Computed values

1. BeZnO2 (space group I-42d), (110) surface, 4.6 Å film: PBE calculated band gap 2.72 eV
2. BaSrF2Cl2 (space group Imma, No. 74): PET-MAD-S 1.6+D3(BJ) (machine-learned potential) volume 21.4 Å³ per atom
3. Ti2W3CN4 (space group P3m1, No. 156), neutral Ti monovacancy (V_Ti) (site 1 of 2), 40-atom cell: PBEsol mean outward shift of the defect site's first shell of neighbours 0.086 Å, largest shift of a host atom 0.222 Å
4. HfTaSe3Te (space group Pm, No. 6), neutral Se monovacancy (V_Se) (site 4 of 6), 24-atom cell, from the pure elements: r2SCAN+D3(BJ) formation energy 3.94 eV
5. Mg2SSe (space group R3m), neutral S vacancy (site 2 of 2), 32-atom cell, from the pure elements: r2SCAN formation energy 4.95 eV
6. TaN, (11-20)-cut slab, about 9 Å thick, with W for the outermost Ta: HSE06 (remark: doubtful: this k-mesh is coarse for a metal) work function 4.85 eV
7. ordered Ga0.5Al0.5P (space group Cm, No. 8), neutral Al-on-Ga antisite defect (Al_Ga) (site 2 of 2), 32-atom cell, from the pure elements: MS2 (remark: doubtful: it includes the strain energy of another functional's geometry) formation energy -0.73 eV
8. WSSe (space group Cm, No. 8), free-standing 2D crystal, 1 layer: TPSS calculated band gap 1.70 eV; vs experiment: WSSe (P3m1): optical gap 1.84 eV (film, 1 layer, photoluminescence band centre)
9. cubic perovskite BaTiO3: rSCAN calculated band gap 2.05 eV; vs experiment: band gap 3.41 eV (thermal gap from high-temperature equilibrium conductivity (above 600 C), conductivity minimum vs PO2)
10. chalcopyrite AgGaS2 (space group I-42d, No. 122), (110) surface, 10.2 Å film: PBE mean distance to the nearest neighbour 2.329 Å, distance between the film's outermost nuclei 9.218 Å, shortest distance between two atoms 2.185 Å
11. Ba2LaSbO6 (space group R-3, No. 148), neutral Sb monovacancy (V_Sb), 40-atom cell, from the pure elements: r2SCAN+D4 formation energy 14.09 eV
12. rutile SnO2, (001) surface, 4.9 Å film: PET-MAD-S 1.6 (machine-learned potential) surface energy 2.28 J/m²